According to EAM (force field), dhcp Ag (under 7.5 GPa) has a volume per atom of 16 Å³/atom. Experiment gives Ag (P63/mmc) at ambient pressure a volume of 18.04 Å³/atom (diffraction).

According to r2SCAN+D3(BJ), Ga3BP4 (P-43m) has a volume per atom of 18 Å³/atom.